When tetragonal Ag2Bi2O2SSe [P4mm] is calculated with HSE06+D3(BJ), the calculated widest gap near the Fermi level is 1.231 eV and the calculated gap between filled and empty levels is 1.231 eV. When alpha-WO3 [P4/nmm] is calculated with BEEF-vdW, the calculated widest gap near the Fermi level is 0.665 eV and the calculated gap between filled and empty levels is 0.665 eV. As measured, WO3 (P21/c) has a band gap of 2.7 eV (indirect). We ran HSE12s on fergusonite LaNbO4 and found that its calculated widest gap near the Fermi level is 5.410 eV and its calculated gap between filled and empty levels is 5.410 eV. In experiments on LaNbO4 (C2/c), the optical gap is 4.35 eV (from a fit that allows for excitons, at an unstated temperature, by diffuse reflectance, on a powder). We ran HSE06 on a Mo-for-W substitution (site 1 of 2) in rhombohedral Mg3WO6 [R-3] (1 out of 4) and found that its calculated widest gap near the Fermi level is 4.093 eV and its calculated gap between filled and empty levels is 4.093 eV.